At the GGA-PBEsol level, ZrFeRu4 [F-43m] (cell parameters taken from ZrFeCo4) shows an average DOS within approximately ±0.2 eV of the Fermi level of 1.151 states/eV per atom, a near-E_F spin polarization of -1.33 % and a maximum spin magnetic moment on a single atom of 2.531 Bohr magnetons.
According to HSE12s, ReAu3Cu [C2/c] has an average DOS within approximately ±0.2 eV of the Fermi level of 0.276 states/eV per atom, a near-E_F spin polarization of 3.47 % and a maximum spin magnetic moment on a single atom of 2.462 Bohr magnetons.
According to AM05, V2CoGa [Ama2] has an average DOS within approximately ±0.2 eV of the Fermi level of 0.914 states/eV per atom.
At the optB86b-vdW level, V3Cr5 [P4/mmm] (biaxial ε_∥ = -1%, (110) plane) shows an average DOS within approximately ±0.2 eV of the Fermi level of 0.624 states/eV per atom.
According to r²SCAN, TaTiCo6 [Pmm2] (biaxial ε_∥ = -2%, (001) plane) (remark: doubtful) has an average DOS within approximately ±0.2 eV of the Fermi level of 0.758 states/eV per atom, a near-E_F spin polarization of -43.49 %, a maximum spin magnetic moment on a single atom of 1.603 Bohr magnetons, an E_strain of 11.32 meV/atom and a direction-averaged in-plane stress σ_ip (positive for tension) of -7.734 GPa.
At the LDA (VWN) level, SnSTe [P3m1] shows an average DOS within approximately ±0.2 eV of the Fermi level of 0.336 states/eV per atom and a mean Fermi velocity ⟨v_F⟩ of 3.748 10⁵ m/s.
At the GGA-PBEsol level, YbScRh2Te2 [P-4m2] (remark: doubtful: two programs disagree under PBEsol) shows an average DOS within approximately ±0.2 eV of the Fermi level of 0.570 states/eV per atom.
At the r²SCAN level, Ruddlesden-Popper Sr2MoO4 (uniaxial strain ∥ [001]: +2%) shows an average DOS within approximately ±0.2 eV of the Fermi level of 0.300 states/eV per atom, an E_strain of 3.367 meV/atom and a σ_uniaxial (tensile > 0) of 3.841 GPa.
According to rev-vdW-DF2, ZrTaSnS6 [Cm] (biaxial ε_∥ = -0.5%, (001) plane) has an average DOS within approximately ±0.2 eV of the Fermi level of 0.247 states/eV per atom, an E_strain of 0.340 meV/atom and a direction-averaged in-plane stress σ_ip (positive for tension) of -0.419 GPa.
According to GGA-PBEsol, PtAgCuAl [Pmmm] (shear strain of +0.75% between the [010] and [100] directions) has an average DOS within approximately ±0.2 eV of the Fermi level of 0.383 states/eV per atom, a mean Fermi velocity ⟨v_F⟩ of 6.837 10⁵ m/s, an E_strain of 0.249 meV/atom and a tangential stress of 0.734 GPa.
At the LDA level, Mo4NiGaC2 [P-6m2] (cell parameters taken from V4NiGaC2) shows an average DOS within approximately ±0.2 eV of the Fermi level of 0.846 states/eV per atom.
At the LDA level, Sc2W [I4/mmm] shows an average DOS within approximately ±0.2 eV of the Fermi level of 1.509 states/eV per atom and a mean Fermi velocity ⟨v_F⟩ of 3.064 10⁵ m/s.
At the GGA-PBEsol level, Mg2Cu [P-3m1] (on the lattice of Al2Cu) shows an average DOS within approximately ±0.2 eV of the Fermi level of 0.321 states/eV per atom.
At the BEEF-vdW level, Hf2Sc4CuAu [Pmmm] (shear strain of +4.5% between the [010] and [001] directions) shows an average DOS within approximately ±0.2 eV of the Fermi level of 1.093 states/eV per atom.
At the r²SCAN level, Mg2Sc2Au [I4/mmm] shows an average DOS within approximately ±0.2 eV of the Fermi level of 0.765 states/eV per atom, a shear modulus (VRH average) of 35.93 GPa, an E_VRH of 90.18 GPa, an elastic stiffness constant C11 of 94.39 GPa, an elastic stiffness constant C12 of 47.53 GPa and an elastic stiffness constant C13 of 47.19 GPa.
At the mBEEF level, Ba2Au6SiGe [P4mm] shows an average DOS within approximately ±0.2 eV of the Fermi level of 0.466 states/eV per atom.
At the r²SCAN level, BaIr2In5 [Immm] shows an average DOS within approximately ±0.2 eV of the Fermi level of 0.480 states/eV per atom.
According to LDA, Ni3Pt4Cu [P4/mmm] (under 10 GPa pressure) has an average DOS within approximately ±0.2 eV of the Fermi level of 1.552 states/eV per atom, a near-E_F spin polarization of -19.11 % and a maximum spin magnetic moment on a single atom of 0.466 Bohr magnetons.
At the LDA level, CsTiI3 [P63/mmc] shows an average DOS within approximately ±0.2 eV of the Fermi level of 0.775 states/eV per atom, a near-E_F spin polarization of 82.15 % and a maximum spin magnetic moment on a single atom of 1.157 Bohr magnetons.
At the optB88-vdW+SOC level, CoNi2Sn [P4/mmm] shows an average DOS within approximately ±0.2 eV of the Fermi level of 0.935 states/eV per atom, a maximum spin magnetic moment on a single atom of 0.728 Bohr magnetons and a largest orbital moment magnitude on any atom of 0.058 Bohr magnetons.
At the LDA level, NiAgCu6 [Pmm2] (biaxial ε_∥ = +2%, (010) plane) shows an average DOS within approximately ±0.2 eV of the Fermi level of 0.391 states/eV per atom.
According to GGA-PBEsol, HfZr3Sn2As2 [P3m1] has an average DOS within approximately ±0.2 eV of the Fermi level of 0.653 states/eV per atom.
At the LAK level, NbO2 [I41/amd] (+3% biaxial strain in the (001) plane) shows an average DOS within approximately ±0.2 eV of the Fermi level of 0.305 states/eV per atom.
According to optPBE-vdW, Ta2MoTe3S3 [Cm] has an average DOS within approximately ±0.2 eV of the Fermi level of 0.312 states/eV per atom.
At the LAK level, Ti3Cu4 [I4/mmm] shows an average DOS within approximately ±0.2 eV of the Fermi level of 0.342 states/eV per atom, a near-E_F spin polarization of -7.33 % and a maximum spin magnetic moment on a single atom of 0.383 Bohr magnetons. As measured, it has an ordered moment of 0.17 μB (single crystal, for Ti, 5 K, single-crystal neutron diffraction).
According to LDA, Y3PdIn5 [P-62m] has an average DOS within approximately ±0.2 eV of the Fermi level of 0.330 states/eV per atom.
According to LDA, Nb2TaAu2 [I4/mmm] has an average DOS within approximately ±0.2 eV of the Fermi level of 0.678 states/eV per atom.
According to PBEsol+SOC, Ni3Au [P63/mmc] has an average DOS within approximately ±0.2 eV of the Fermi level of 1.825 states/eV per atom, a maximum spin magnetic moment on a single atom of 0.502 Bohr magnetons and a largest orbital moment magnitude on any atom of 0.034 Bohr magnetons.
At the LDA level, LaMnTiSi2 [I-4m2] (cell parameters taken from LaMnTiGe2) shows an average DOS within approximately ±0.2 eV of the Fermi level of 0.562 states/eV per atom, a near-E_F spin polarization of -43.10 %, a maximum spin magnetic moment on a single atom of 1.711 Bohr magnetons, a magnetocrystalline anisotropy per atom (positive favours an easy axis over an easy plane) of 0.017 meV/atom, a magneto-crystalline anisotropy energy (MAE) per volume (positive values favour an easy axis) of 0.148 MJ/m³ and an orbital magnetic moment of the most magnetic element of 0.038 Bohr magnetons.
At the BEEF-vdW level, HfTiMn3Ge4 [Fmm2] shows an average DOS within approximately ±0.2 eV of the Fermi level of 0.452 states/eV per atom, a near-E_F spin polarization of 7.40 % and a maximum spin magnetic moment on a single atom of 2.057 Bohr magnetons.
At the GGA-PBEsol level, Nb8Ag [I4/mmm] shows an average DOS within approximately ±0.2 eV of the Fermi level of 0.955 states/eV per atom, a shear modulus (VRH average) of 43.97 GPa, an E_VRH of 121.9 GPa, an elastic stiffness constant C11 of 230.9 GPa, an elastic stiffness constant C12 of 168.9 GPa and an elastic stiffness constant C13 of 138.1 GPa.
According to GGA-PBEsol, UZnGa [P63/mmc] has an average DOS within approximately ±0.2 eV of the Fermi level of 1.316 states/eV per atom, a near-E_F spin polarization of 34.24 %, a shear modulus (VRH average) of 67.23 GPa, an E_VRH of 166.5 GPa, an elastic stiffness constant C11 of 182.4 GPa and an elastic stiffness constant C12 of 79.19 GPa.